First-principles data

compound, symmetry, case, experimental value, functional, result
Al2BePt2, P-3m1, -, -, r²SCAN, theoretical density 10.23 g/cm³; energy relative to competing phases 55 meV atom⁻¹; cohesion energy 5.37 eV/atom; total density of states (TDOS) at E_F 0.27 per eV per atom
Au6Ga2Mg, P-62m, -, -, GGA-PBE, heat of formation -0.2 eV/atom
BaIn2O2S2, P-3m1, -, -, r²SCAN, heat of formation -1.6 eV/atom
Ac2CoAl2O7, P-421m, -, -, r²SCAN+U, computed band gap E_g 3.0 eV
BaCuScSe3, P2_1/m, -, -, an optimally tuned hybrid (PBE-based), tuned amount of Fock exchange in the short range 33.7 %; ⟨r²⟩ − ⟨r⟩² of the Wannier function used for tuning 2.49 Å²
matlockite-type lanthanum oxide iodide, -, -, volume 26.12 Å³/atom (diffraction), GGA-PBE, cell volume per atom 30 Å³ per atom
FeGeNi, Cmcm, -, -, r²SCAN, cell volume per atom 12 Å³ per atom
LiPd2Zn, Fm-3m, no spin, -, r²SCAN, theoretical density 8.84 g/cm³; cohesion energy 3.40 eV/atom; total density of states (TDOS) at E_F 0.17 per eV per atom
Bi2CdS4, Pnma, -, -, r²SCAN+rVV10, theoretical density 6.49 g/cm³; energy relative to competing phases 23 meV atom⁻¹; cohesion energy 3.20 eV/atom
Ir2LaSnY, P4_2/mnm, no spin, -, r²SCAN, cell volume per atom 23 Å³ per atom
elpasolite F6NaRb2Sc, -, -, -, GGA-PBE, total magnetic moment per atom 0.0 μB per atom
NiTlBi3, P63/mmc, -, -, r²SCAN, cell volume per atom 28 Å³ per atom